Computed values

CdZn4Se4Te in R3m, at p = 2 GPa by DFT-r2SCAN => lowest q = 0 optical phonon frequency ν_opt (minus sign if imaginary) 22.90 cm^-1
W5Mo in P4/mmm, with the lattice vectors of Nb5Mo by DFT-PBEsol => e-ph resistivity at 300 K (I ∥ ab) 8.180 μΩ·cm, phonon contribution to the c-axis resistivity at 300 K 8.480 μΩ·cm, λep 0.345, electronic mean free path at T = 300 K 12.12 nm
Hf2N2O in I4/mmm by DFT-r2SCAN => lowest q = 0 optical phonon frequency ν_opt (minus sign if imaginary) 169.9 cm^-1, average lattice thermal conductivity at 300 K 28.14 W/(m·K), c-axis component of the lattice thermal conductivity tensor at 300 K 20.16 W/(m·K), average lattice thermal conductivity of the isotopically pure crystal at 300 K 28.28 W/(m·K)
InGaPAs in P3m1 by WC (remark: without LO-TO splitting) => highest phonon wavenumber at q = 0 (without LO–TO splitting) 344 cm^-1
KLiCdTe2 in I-4m2 by DFT-r2SCAN => atomic volume 31.5 Å3/atom
rhombohedral molybdenum disulfide, +2% [0001] uniaxial strain by r2SCAN+rVV10 => total energy per atom referenced to zero strain 0.629 meV atom⁻¹, longitudinal stress in uniaxial tension (+) or compression (−) 0.762 GPa
Pd2AgZn in Fm-3m, at p = 8 GPa by DFT-PBEsol => D(E) averaged from about 0.2 eV below to about 0.2 eV above EF 0.179 states/eV per atom, Fermi-surface average of vF 9.884 10⁵ m/s
Mn2AlGe in I4mm by DFT-HSE06 => ΔHf 0.78 eV per atom
CdHg2Zn2Se5 in R3m by DFT-HSE06 => calculated min. direct gap 0.681 eV
B8 magnesium telluride, -1.5% equibiaxial strain in (11-20) by HISS+SOC => calculated min. direct gap 2.956 eV; vs experiment: unstrained MgTe (F-43m): band gap 3.6 eV
silver phosphate in P-3m1 by HSE06+D3(BJ) => calculated min. direct gap 2.143 eV
MgGaAlO4 in R3m, on the lattice of MgInAlO4 by DFT-r2SCAN => calculated min. direct gap 2.910 eV